| formula | space group | system | observed | method | remark | result |
|---|---|---|---|---|---|---|
| AgAsF4 | Cmmm | - | - | GGA-PBEsol | doubtful | directionally averaged hole effective mass (harmonic mean) 0.991 m_0 |
| Ba₃Hf₂O₉Sn | Cmmm, orthorhombic | at 10 GPa | - | DFT-LDA | doubtful | directionally averaged hole effective mass (harmonic mean) 1.078 m_0 |
| ordered PbSe₀.₄Te₀.₆ | C2/m, monoclinic | +1% biaxial strain in the (001) plane | - | DFT-LDA | doubtful: the gap is so narrow that the bands may be inverted | directionally averaged hole effective mass (harmonic mean) 0.078 m_0 |
| BiCl₆Rb₃ | Fm-3m, cubic | on the lattice of Cs3BiCl6 | - | r²SCAN | - | calculated minimum direct band gap 4.426 eV |
| Nb₂NiO₈Sn | C2/m, monoclinic | +1% biaxial strain in the (001) plane | - | GGA-PBE | doubtful | electron effective mass 5.83 m_0 |
| AlN₃Sc₂ | P-3m1, trigonal | +1.2% uniaxial strain along [0001] | - | HSE | - | calculated minimum direct band gap 3.036 eV |
| C₃Hf₂NZr₂ | R-3m, rhombohedral | -2.4% biaxial strain in the (0001) plane | - | GGA-PBE | - | density of electronic states g(E) within roughly 0.2 eV on either side of the Fermi level 0.159 states/eV per atom; E(ε) − E(0) 25.32 meV atom⁻¹; mean biaxial stress (tension positive) -13.73 GPa |
| Ba₂O₆SnZr | P4/mmm, tetragonal | - | BaZr0.5Sn0.5O3 (alloy, Pm-3m): band gap 4.2 eV (UV-vis diffuse reflectance at room temperature) | WC | - | calculated minimum direct band gap 2.553 eV |
| vanadia | I4/mmm, tetragonal | - | V2O5 (Pmmn): volume 12.91 Å³/atom (diffraction) | PET-OMAD-S (machine-learned potential) | - | mean atomic volume 15.2 Å3/atom |
| A15 Mo₃Os | - | +1.2% biaxial strain in the (001) plane | - | PET-OMat-S (machine-learned potential) | - | lowest optical phonon frequency at Γ (imaginary shown as negative) 104.2 cm⁻¹ |
| Ge3Si | P-6m2 | - | - | TPSS | - | calculated minimum direct band gap 0.355 eV |
| AlBa₄Sn₃ | Pmm2, orthorhombic | +1.2% biaxial strain in the (001) plane | - | GGA-PBE | - | lattice parameter a 4.751 Å; b 5.353 Å; c-axis length 12.71 Å; density 4.792 g/cm3; average nearest-neighbour interatomic distance 3.315 Å; shortest center-to-vertex distance in the Sn coordination polyhedron 2.900 Å |
| In6AlAs7 | R3m | - | - | PET-MAD-S 1.6+D3(BJ) (machine-learned potential) | - | elastic stiffness constant C44 22.41 GPa; Hill-averaged Poisson ratio 0.311; Vickers hardness (empirical model) 3.902 GPa; isotropic aggregate V_P 4.172 km s⁻¹; transverse acoustic velocity v_T in polycrystalline form 2.184 km s⁻¹; Debye temperature from elastic wave velocities 242.0 K |
| Ni₄Sb₉Sn₃ | Cm, monoclinic | - | - | GGA-PBE | - | lattice parameter a 12.95 Å; b 9.287 Å; c-axis length 9.150 Å; lattice parameter β (conventional cell) 134.9 deg |
| KLiO₆Ta₂ | Pmm2, orthorhombic | - | - | MACE-MPA-0 (machine-learned potential) | - | G_H 77.96 GPa; Young's modulus E in the Hill approximation 197.0 GPa |
| ordered Mg₀.₅Zn₀.₅O | Pm, monoclinic | - | - | MACE-MPA-0 (machine-learned potential) | - | mean atomic volume 12.3 Å3/atom |
| zincblende gallium mononitride | F-43m, cubic | - | GaN (P63mc): volume 11.52 Å³/atom (diffraction) | revTPSS | - | mean atomic volume 11.6 Å3/atom |
| sodium tetraselenophosphate | I-43m, cubic | on the lattice of Na3SbSe4 | - | PET-OMat-S (machine-learned potential) | - | lowest optical phonon frequency at Γ (imaginary shown as negative) 48.90 cm⁻¹ |
| SSeW | P-6m2, hexagonal | P-6m2 order with 5% unlike pairs | - | rev-vdW-DF2 | doubtful: it includes the strain energy of another functional's geometry | total energy with respect to the P-6m2 configuration with 30% unlike-atom pairs -1.199 meV atom⁻¹ |
| GeN₄Si₂ | R3m, rhombohedral | +3% uniaxial strain along [0001] | - | GGA-PBE | - | lattice parameter a 5.604 Å; c-axis length 14.26 Å; density 4.749 g/cm3; average nearest-neighbour interatomic distance 1.873 Å; shortest center-to-vertex distance in the Si coordination polyhedron 1.808 Å; longest Si bond length in the first coordination shell 1.948 Å |
| Cd2ZnTe3 | I-4m2 | - | - | LDA+U | - | elastic stiffness constant C33 63.64 GPa; elastic stiffness constant C44 24.59 GPa; Hill-averaged Poisson ratio 0.337; isotropic aggregate V_P 3.472 km s⁻¹; transverse acoustic velocity v_T in polycrystalline form 1.724 km s⁻¹; Debye temperature from elastic wave velocities 183.5 K |
| MgZn3O4 | Amm2 | -2.4% uniaxial strain along [010], other dimensions held | MgZn3O4 (alloy, P63mc): band gap 3.83 eV (film, optical absorption) | HSE06@PBE | - | calculated minimum direct band gap 3.047 eV |
| Hf2ZrTiO8 | Cm | -1% biaxial strain in the (010) plane | - | r²SCAN | - | electron effective mass 1.11 m_0 |
| vanadium(III) oxide bromide | - | nanosheet | - | r2SCAN+rVV10 | - | conduction band minimum below the vacuum level 5.31 eV |